Computed values

At the LDA level, Al2SbAs (space group #115) shows an average electron effective mass of 0.26 mₑ.
According to RPBE, Fe3Co2Pt7 (space group #115) has a net magnetization of 1.28 μB per atom.
In the lab, unstrained LaVO4 (I41/amd) shows a = 7.457, c = 6.548 Å (powder). According to PBE, tetragonal lanthanum vanadate (biaxial ε∥ = +2%, (100) plane) has a c of 6.697 Å, a ρ of 4.404 g/cm3, an average nearest-neighbour interatomic distance of 1.855 Å, a shortest V–X distance (X in the first shell) of 1.731 Å, a longest V bond length in the first coordination shell of 1.738 Å and a strain component in the direction normal to (100) of -1.186 %.
At the LDA level, In2PBr (space group #160) shows a volume per atom of 30.5 Å³/atom.
At the PBEsol level, Mg4MnO5 (space group I4/mmm) (+2% biaxial strain in the (001) plane) shows a unit cell dimension a of 3.054 Å, a c of 21.09 Å, a ρ of 3.919 g/cm3, an average nearest-neighbour interatomic distance of 2.090 Å, a shortest Mn–X distance (X in the first shell) of 2.160 Å and a longest Mn bond length in the first coordination shell of 2.172 Å.
At the PBEsol level, KLaRu2O6 (space group #38) (biaxial ε∥ = +1.2%, (001) plane) shows a minimum optical phonon frequency ω_min at the Γ point (imaginary modes negative) of 106.5 cm^-1.
According to SevenNet-0 (machine-learned potential), LaCdGa (space group #187) (remark: without LO-TO splitting) has a highest Γ-point phonon frequency of 133 cm^-1.
At the PBE level, Mg3MnTe4 (space group #115) (biaxial ε∥ = +0.75%, (001) plane) shows a largest on-site spin moment of 4.175 μ_B, a strain energy Es of 0.383 meV per atom and a mean in-plane stress (negative in compression) of 0.261 GPa.
According to PBE, Pd4Al3Ga (space group R3) has a formation energy from the elements of -0.84 eV/atom.
According to PBEsol, AlGa3O6 (space group #8) (biaxial ε∥ = -1%, (010) plane) has a unit cell dimension a of 12.03 Å, a lattice parameter b of 3.024 Å, a c of 5.719 Å, a ρ of 5.464 g/cm3, an average nearest-neighbour interatomic distance of 1.849 Å and a shortest O–X distance (X in the first shell) of 1.824 Å.
According to SevenNet-l3i5 (machine-learned potential), InAlAsSb (space group #160) has a minimum optical phonon frequency ω_min at the Γ point (imaginary modes negative) of 48.88 cm^-1.
At the PBE level, LiNbO3 (lithium niobate) (space group #12) (biaxial ε∥ = +2%, (001) plane) shows a longest O bond length in the first coordination shell of 2.133 Å and a strain component in the direction normal to (001) of 1.521 %.
When GaSb (F-43m) is measured, the melting point is 728 °C (zincblende). At the r2SCAN level, zinc-blende gallium antimonide (space group #216) shows a Tm of 1090 K.
At the HSE06 level, an ultrathin sheet of BiSbS3 (remark: doubtful) shows an E_vac − E_CBM of 5.22 eV.
According to GFN1-xTB (tight binding), α-titanium (space group #194) (+1% [1-100] uniaxial strain) has a strain energy Es of 1.213 meV per atom and a uniaxial stress (+ tensile, − compressive) of 1.646 GPa.
At the PET-OMat-S (machine-learned potential) level, BaSrSi4 (space group P-3m1) shows a C44 of 48.59 GPa.